Calculated properties

| Formula | Symmetry | Case | Theory | Remark | Result | experiment |
|---|---|---|---|---|---|---|
| orthorhombic Na2Li3MnO4 | Aea2 | - | PBE+U | - | cell volume per atom 11.9 Å3/atom | - |
| Sb2SeTe2 | - | sheet, -0.5% biaxial strain in its plane | PBE | - | E_vac − E_VBM 4.96 eV | - |
| 1T-PtSe2 | P-3m1 | at 0.5 GPa | PBE+D3(BJ) | - | volume change -0.774 % | - |
| SnSi3CGe3 | Cm | +2% uniaxial strain along [100], other dimensions held | PBE | doubtful: the gap is so narrow that the bands may be crossed or inverted | calculated E_g^dir 0.153 eV | - |
| orthorhombic Ta3NbC4 | Pmmm | uniaxial [001] strain of +0.75% | PBE | - | longest Ta bond length in the first coordination shell 2.254 Å; average transverse strain -0.183 % | - |
| tetragonal WCo4Ni3 | P-4m2 | - | PBE | - | net magnetic moment μ 0.69 μ_B/atom | - |
| cubic VS2 | Pa-3 | -1% isotropic strain within the (001) plane | PBEsol | - | ρ 4.054 g/cm^3; average nearest-neighbour interatomic distance 2.360 Å; minimum first-shell distance around S 2.360 Å; longest S bond length in the first coordination shell 2.621 Å; ε_⊥ (normal to the (001) plane) 0.651 % | - |
| tetragonal ScNbO4 | P-4m2 | at a pressure of 4 GPa | MACE-MPA-0 (machine-learned potential) | - | cell volume per atom 10.6 Å3/atom | - |
| NbCr3C4 | Pmmm | - | PET-OMat-S (machine-learned potential) | - | lowest optical phonon frequency at Γ (imaginary shown as negative) -78.89 cm-1 | - |
| W3CrP8 | Cm | - | PBE | - | net magnetic moment μ 0.00 μ_B/atom | - |
| hexagonal Hf4Al3 | P6/mmm | - | PBE | - | density of states N(E) averaged over approximately E_F ± 0.2 eV 0.418 states/eV per atom | - |
| monoclinic Ti2S3Se | Cm | - | PBE+D3(BJ) | - | average distance from the Ti site to its 6 nearest neighbors 2.461 Å | - |
| cubic CrC | Fm-3m | - | SCAN | without LO-TO splitting | highest-frequency Γ mode without LO–TO splitting 466 cm-1 | - |
| cubic V3Cr3B | Fd-3m | - | PBE | - | largest single-site spin moment (m_max) 0.000 Bohr magnetons | - |
| wurtzite CdS | P63mc | - | PET-OMat-S (machine-learned potential) | - | ΔE relative to R3m (form 1) -0.55 meV per atom | - |
| orthorhombic Hf3TiO8 | Pmm2 | - | LDA | - | calculated E_g^dir 2.815 eV | - |
| monoclinic SrGa2As2 | P21/c | - | HSE06@PBE | - | calculated E_g 1.54 eV | - |
| cinnabar HgTe | - | +0.75% isotropic strain within the (0001) plane | PBEsol | - | unit cell dimension a 4.545 Å; unit-cell edge length c 10.09 Å; ρ 9.059 g/cm^3; average nearest-neighbour interatomic distance 2.736 Å; minimum first-shell distance around Te 2.736 Å; longest Te bond length in the first coordination shell 2.736 Å | unstrained HgTe (F-43m): density = 8.2 g/cm³ (300 K) |
| AlIn3O6 | R3 | -1.6% biaxial strain in the (0001) plane | HSE03 | - | calculated E_g 3.05 eV | - |
| NbW2MoS8 | P3m1 | -1.5% biaxial strain in the (0001) plane, other dimensions held | rev-vdW-DF2 | - | density of states N(E) averaged over approximately E_F ± 0.4 eV 0.208 states/eV per atom; strain energy 7.648 meV per atom; avg. in-plane stress (+ = tension) -4.378 GPa | - |
| Hf3VSe8 | - | sheet | PBE | doubtful | formation energy per atom -1.17 eV per atom | - |
| cubic CoSi | Fm-3m | - | PBEsol | - | density of states N(E) averaged over approximately E_F ± 0.2 eV 0.717 states/eV per atom; mean magnitude of the group velocity on the Fermi surface 4.451 10⁵ m/s; relative energy vs. the P213 polymorph 761.0 meV per atom | - |
| Rb2FeNiF6 | R3m | - | PBE+U | - | unit cell dimension a 6.080 Å; unit-cell edge length c 29.49 Å | - |
| marcasite-type RuSb2 | - | - | PET-OMat-S (machine-learned potential) | - | lowest optical phonon frequency at Γ (imaginary shown as negative) 86.59 cm-1 | - |
| trigonal TiSiC2 | P3m1 | P3m1 site ordering, fraction of unlike pairs = 12% | PET-OMAD-S (machine-learned potential) | - | cell volume per atom 11.6 Å3/atom | - |
| monoclinic Nb2CN | C2/m | -1.5% isotropic strain within the (001) plane | PBE | - | cell volume per atom 10.8 Å3/atom | - |
| monoclinic InGaAlP3 | Cm | +0.8% isotropic strain within the (100) plane | r2SCAN | - | cell volume per atom 22.2 Å3/atom | - |
| cubic Ag | Fm-3m | - | r2SCAN | - | B_0 104 GPa | bulk modulus = 101.2 GPa (single crystal, from literature single-crystal elastic constants) |
| monoclinic SnGe3S2Se2 | Pm | +0.8% isotropic strain within the (001) plane | rev-vdW-DF2 | - | unit cell dimension a 4.485 Å; unit cell dimension b 3.879 Å; unit-cell edge length c 10.87 Å; ρ 4.907 g/cm^3; average nearest-neighbour interatomic distance 2.535 Å; minimum first-shell distance around Sn 2.657 Å | - |
| tetragonal KCdBi | P4/nmm | - | r2SCAN | - | B_0 22 GPa | - |
| orthorhombic SiGe7 | Amm2 | uniaxial [010] strain of +2% | PBE | without LO-TO splitting | highest-frequency Γ mode without LO–TO splitting 365 cm-1 | - |
| orthorhombic PdIrGeSi | Pmn21 | - | r2SCAN | - | density of states N(E) averaged over approximately E_F ± 0.2 eV 0.189 states/eV per atom | - |